Formula  Symmetry  System  measured  Method  Remark  Result
HfFeGe2  Immm  -  -  PBE  -  V/N 15 Å3/atom
fct CoPt  -  pressurized to 1.5 GPa  CoPt (P4/mmm) at ambient pressure: a = 2.691, c = 3.684 Å (diffraction); CoPt (phase not stated) at ambient pressure: density 15.7 g/cm³ (X-ray density)  PBEsol  -  a 2.653 Å; c lattice constant 3.649 Å; volumetric mass density 16.43 g/cm3; mean NN distance 2.617 Å; distance from platinum to the closest atom in its first coordination shell 2.617 Å; longest Pt bond length in the first coordination shell 2.653 Å
SnGe₂S₃  P3m1, no. 156  -  -  PBEsol  -  lowest zone-center optical phonon frequency (negative if imaginary) 49.73 1/cm
As2Se3  -  sheet  -  PBEsol  -  a 3.717 Å; length of lattice vector b 9.396 Å; mean NN distance 2.514 Å; thickness between the outermost atoms 5.655 Å
InGaZnO₄  R3m, no. 160  +1.5% uniaxial strain parallel to [11̄00]  -  PBE  -  average Poisson strain -0.505 %
TaNb4  Fmmm  -  -  PBEsol  -  density of states N(E) averaged over approximately E_F ± 0.2 eV 1.483 states/eV per atom
LaCuOSe  P4/nmm, no. 129  -  band gap 2.8 eV (direct)  r²SCANh  -  computed E_gap 2.7 eV
WSeTe  -  sheet  -  CHGNet 0.3.0 (machine-learned potential)  -  lowest zone-center optical phonon frequency (negative if imaginary) 95.70 1/cm
Nb₃VC₂  P3m1, no. 156  sheared by +4.5% between the [11̄00] and [112̄0] axes  -  PBE  doubtful: the k-mesh, or the interpolation on it, may be too coarse  lowest zone-center optical phonon frequency (negative if imaginary) 67.32 1/cm
In₈PAs₇  R3, no. 146  -  -  PET-OMat-S+D3(BJ) (machine-learned potential)  -  lowest zone-center optical phonon frequency (negative if imaginary) 45.64 1/cm
Ca3BN3  P4/mmm  +0.75% uniaxial strain along [100]  -  PBEsol  -  CBM effective mass 0.35 m_e
Ag3SiP7  P21/m  -  -  PBEsol  doubtful: the gap is so narrow that the bands may be inverted  m_h* (harmonic average over directions) 0.551 m_e